DFT results

NiPt₃Co₄ in C222 was studied in PBEsol, where its bulk modulus B0 equals 248 GPa. InBiCl6 in P312 was studied in r²SCAN+D3(BJ), where its E_f equals -1.3 eV per atom. Within HISS+SOC, Ga₂BiSbO₈ in Immm (at the lattice parameters of Al₂BiSbO₈) is found to have a calculated band-gap energy of 3.8 eV. cristobalite-type boron arsenate in I4̄ was studied in PBEsol (remark: without LO-TO splitting), where its maximum zone-center phonon frequency (no LO-TO splitting) equals 941 1/cm. LiBeN in P2₁/c was studied in r²SCAN, where its E_f equals -1.0 eV per atom. AlNO₄ in I4̄ was studied in MACE-MPA-0 (machine-learned potential), where its C44 equals 31.90 GPa, its Poisson's ratio (Hill) equals 0.290, its longitudinal wave velocity of the polycrystalline aggregate equals 6.502 km/s, its polycrystalline transverse sound velocity equals 3.537 km/s and its Debye characteristic temperature from elastic data equals 522.8 K. Within r²SCANh, skippenite (Bi₂Se₂Te) is found to have a calculated band-gap energy of 1.4 eV. Measurements on Bi2Se2Te (alloy, R-3m) find a band gap of 0.25 eV (ARPES at 10-80 K). Pd3InCu2 in P-3m1 was studied in HSEsol+SOC, where its calculated band-gap energy equals 0.0 eV.